Calculated properties

Task: estimate the r2SCAN+rVV10 result for Sc₃Te₃Se (I4₁32, #214).
Answer: enthalpy of formation -1.5 eV/atom

Task: estimate the GGA-PBEsol result for La₃V₂N₆ (I4/mmm, #139).
Answer: electrical resistivity at 300 K 70 micro-ohm cm

Q: What does r2SCAN+rVV10 give for YSc₃O₆ (Ia3̄, #206)?
A: The shear modulus μ is 80 GPa and the Young's modulus is 208 GPa.

Q: What does r²SCAN give for K₂CuP (Cmcm, #63)?
A: The calculated density is 2.76 g/cm^3, the formation energy with respect to competing phases is -28 meV atom⁻¹ and the atomisation energy per atom is 2.68 eV/atom.

Q: What does r2SCAN+rVV10 give for Cs₂MgSnTe₄ (I4̄2m, #121)?
A: The calculated density is 4.93 g/cm^3, the formation energy with respect to competing phases is -18 meV atom⁻¹ and the atomisation energy per atom is 3.06 eV/atom.

Task: estimate the r²SCAN result for Nb₅Si₃ (I4/mcm, #140).
Answer: enthalpy of formation -0.7 eV/atom
Measurements on it find a formation enthalpy of -516 kJ/mol (give or take 0.025, at 298 K).

Task: estimate the HSE result for SnF₃ (Fm3̄m, #225).
Answer: calculated direct gap E_g^dir 4.89 eV, calculated energy gap including spin-orbit interaction 4.30 eV, calculated density 3.50 g/cm^3 and formation energy with respect to competing phases -28 meV atom⁻¹

Q: What does Boltzmann equation in r2SCAN+rVV10 give for LaGaSe₂ (Pm, #6)?
A: The r2SCAN BTE coherent share of κ_lat at 300 K is 2.01 %, the κ_L anisotropy (max/min) at 300 K from the r²SCAN phonon BTE is 1.24, the lattice thermal conductivity along the least conductive direction at 300 K (BTE, r2SCAN) is 3.22 W/m·K, the mean relative phonon linewidth at 300 K (BTE, r2SCAN) is 1.59 % and the direction-averaged lattice thermal conductivity κ_L at 300 K from dispersion-corrected r2SCAN is 3.55 W/m·K.

Q: What does anisotropic Eliashberg theory in r2SCAN give for TiNi₃Al₂ (P3̄m1, #164)?
A: The T_c (anisotropic Eliashberg, r2SCAN, any SOC correction included) is 0.9 K.

Q: What does HSE give for Zn₃SeS₂ (Cc, #9)?
A: The 300 K lattice thermal conductivity (LTC) along a from the Peierls–Boltzmann equation using HSE06 is 18.66 W/m·K, the bb component of the lattice thermal conductivity tensor at 300 K (BTE with HSE06 force constants) is 16.46 W/m·K, the c-axis κ_l at T = 300 K obtained by solving the BTE at the HSE06 level is 18.73 W/m·K, the phonon mean free path at 50% cumulative lattice thermal conductivity at 300 K (BTE, HSE06) is 225.8 nm, the mean lattice contribution to the thermal conductivity at 300 K with all elements monoisotopic (Boltzmann equation, HSE06) is 18.71 W/m·K and the proportion of heat-carrying phonon scattering due to 4-phonon interactions at 300 K (Peierls-Boltzmann equation, HSE06 hybrid functional) is 13.7 %.

Q: What does r²SCAN give for Sc5MgGa3 (P63/mcm) (remark: the magnetic order is undecided)?
A: The magnetic moment per atom is 0.2 μB per atom.

Task: estimate the r²SCAN result for RuAsTe (P2₁/c, #14).
Answer: r2SCAN Boltzmann-transport lattice thermal conductivity κ_l along the best-conducting direction at 300 K 23.79 W/m·K

Task: estimate the r²SCAN result for DyTiSbO₆ (P312, #149).
Answer: enthalpy of formation -2.9 eV/atom

Task: estimate the r2SCAN+rVV10 result for Sc4AsTe3 (P63/mmc).
Answer: bulk modulus B 76 GPa

Task: estimate the r2SCAN+rVV10 result for La₃Mg₇In₄(001) (C2/m, #12).
Answer: surface energy 1.0 J m-2

Task: estimate the r²SCAN result for TaMn₂Pd₉ (I4/mmm, #139).
Answer: magnetic moment per atom 0.0 μB per atom

Q: What does AMSET (on r2SCAN's bands) give for HgIn₂O₄ (Fd3̄m, #227) (wavelength: 520, thickness: 2000, diameter: 50, bias: 3, gap: HSE06, bands: semilocal, hole mobility: 20) (remark: with an input set by hand)?
A: The photodiode electron mobility μ_n is 293.3 cm²/(V s).

Task: estimate the harmonic phonons in HSE06 (as a correction to r2SCAN's) result for wakefieldite (YVO₄) (element: O).
Answer: HSE06 frequency of the softest zone-centre optic mode (negative when imaginary) 105 cm⁻¹, highest zone-centre mode wavenumber from HSE06 neglecting LO/TO splitting 938 cm⁻¹, minimum phonon frequency over cell-doubling q-points from HSE06 (negative values denote imaginary frequencies) 65 cm⁻¹, wavenumber of the largest imaginary mode at the HSE06 level (written as negative, 0 if absent) 0 cm⁻¹, phonon ω_max (HSE06) 987 cm⁻¹ and average phonon frequency (HSE06) 395 cm⁻¹
As measured, it has a highest zone-centre phonon of 891 cm⁻¹ (powder, FT-Raman).

Task: estimate the r²SCAN result for MnBrF (Pmmn, #59).
Answer: V/N 21 Å³/atom

Task: estimate the r2SCANh result for CuZn2AlTe4 (I-42m).
Answer: enthalpy of formation -0.6 eV/atom

Task: estimate the r²SCAN result for HfZrCN (R3m).
Answer: enthalpy of formation -1.5 eV/atom

Q: What does Boltzmann equation in r2SCAN, with Hg's mass set to 112.4 give for HgCd3S4 (Pmn21) (temperature: 300, mass of: Hg, mass: 112.4)?
A: The r2SCAN Boltzmann-transport lattice thermal conductivity κ_lat at 300 K, averaged over x, y and z, with the mass of one element artificially changed is 3.33 W/m·K, the r2SCAN Boltzmann-transport lattice thermal conductivity κ_l along the best-conducting direction at 300 K after mass substitution on one element is 3.49 W/m·K, the lattice thermal conductivity along the least conductive direction at 300 K (BTE, r2SCAN, one element's atomic mass modified) is 3.15 W/m·K, the r2SCAN-BTE phonon thermal conductivity anisotropy factor (highest/lowest direction) at 300 K after changing the atomic mass of one element is 1.11, the isotopically pure average lattice thermal conductivity at 300 K (r2SCAN, BTE, one element's mass changed) is 3.38 W/m·K and the average frequency-normalised phonon broadening at 300 K from Boltzmann transport in r2SCAN with a modified mass for one element is 1.86 %.

Q: What does r²SCAN give for the (001) surface of MoNiB2 (Pnma) (no spin)?
A: The surface energy is 2.2 J m-2.

Task: estimate the r²SCAN result for LiCdBO₃(001) (P1̄, #2).
Answer: surface energy 0.4 J m-2

Q: What does r²SCAN give for InAl₃N₄ (Cm, #8)?
A: The magnetic moment per atom is 0.0 μB per atom.

Q: What does PBEsol, from the optical spectrum give for half-Heusler MgNiSb (F4̄3m, #216) (wavelength: 555, thickness: 200)?
A: The plasma frequency of the Drude term is 5.90 eV.

Q: What does r²SCAN give for SrIr₄B₄ (P4₂/n, #86)?
A: The V/N is 13 Å³/atom.

Task: estimate the r2SCAN+rVV10 result for Hg₃GeI₂ (Cmce, #64).
Answer: calculated density 7.13 g/cm^3, formation energy with respect to competing phases 52 meV atom⁻¹ and atomisation energy per atom 1.68 eV/atom

Task: estimate the a fit to the RPA's screening (on r2SCAN's bands) result for Lu(SeO₃)Cl (Pnma, #62).
Answer: inverse screening length 1.33 Å⁻¹

Q: What does AMSET without the carriers' screening of phonons (r2SCAN's bands fitted to HSE06's, with spin-orbit coupling) give for AgHg₂AlSe₄ (I4̄2m, #121)?
A: The μ_e (AMSET, 600 K) is 145 cm²/(V s), the peak n-type thermoelectric power factor S²σ at 600 K from AMSET is 3.0 μW/(cm K²), the Seebeck coefficient calculated with AMSET at 600 K and an electron concentration of 10¹⁹ cm⁻³ is -126 μV/K, the peak n-type ZT at 600 K with an assumed lattice thermal conductivity is 0.15, the second-best-axis μ_n at 600 K computed with AMSET is 147 cm²/(V s) and the polar optical phonon scattering rate of electrons in the pure crystal at 600 K is 102.7 per ps.

Q: What does r2SCAN, intrinsic part, bands filled at 300 K give for PdAg3 (I4/mmm)?
A: The r2SCAN spin Hall conductivity with spin polarization parallel to the spin current is 29 ħ/e S/cm and the spin-Hall conductivity (SHC) at the r²SCAN level is 129 ħ/e S/cm.

Q: What does r²SCAN give for CaAgGe₂ (Pnma, #62)?
A: The bulk modulus B is 61 GPa.